Simulation summary

Crystal	Symmetry	System	Functional	Remark	Result	measured
MgCd3Se4	P-43m	on the lattice of MgCd3S4	HLE17	-	computed minimum vertical band gap 2.408 eV	-
tetragonal ordered CsMgP₀.₅Sb₀.₅	P4mm	-	HSE06	-	computed bandgap 1.60 eV	-
orthorhombic Ru₂Zn₃Y	Cmmm	cell parameters taken from YZn₃Co₂	WC	-	DOS near E_F (about ±0.2 eV) 0.491 states/eV per atom	-
tetragonal Ag₃Sc₂	I4/mmm	10 GPa	PBEsol	without LO-TO splitting	highest-frequency Γ mode without LO–TO splitting 266 cm^-1	-
double perovskite MgBa₂TeO₆	-	-	rSCAN	-	E_f -2.54 eV/atom	-
Si2Sb2Te3Se3	P1	-	LDA	-	E_f -0.20 eV/atom	-
trigonal Al₂Zn₂MgBa	P3̄m1	-	PBEsol	-	C33 79.57 GPa; C44 25.68 GPa; direction-averaged Drude plasma frequency 4.193 eV; bare in-plane plasma frequency ω_p,ab 4.389 eV; c-axis unscreened plasma energy 3.771 eV; direction-averaged ρλ 17.23 10⁻¹⁶ Ω m²	-
pyrite-type SiN₂	-	+1.5% uniaxial deformation along [110], cell otherwise fixed	PBEsol	without LO-TO splitting	highest-frequency Γ mode without LO–TO splitting 1014 cm^-1	-
rock-salt GeC	-	-	PET-OMat-S (machine-learned potential)	-	energy relative to the R3m phase 832.9 meV per atom	-
orthorhombic SO₂	P2₁2₁2₁	2 GPa	rVV10	-	volume per atom 15.1 A^3/atom	SO2 (Aea2) at ambient pressure: volume 18.45 Å³/atom (143 K, diffraction)
LiLa2NbO6	P21/c	-1% biaxial strain in the (001) plane	HISS	-	computed minimum vertical band gap 5.953 eV	-
trigonal Sn₃Pd₂	P3̄m1	-	SG4	-	bulk elastic modulus 99 GPa	-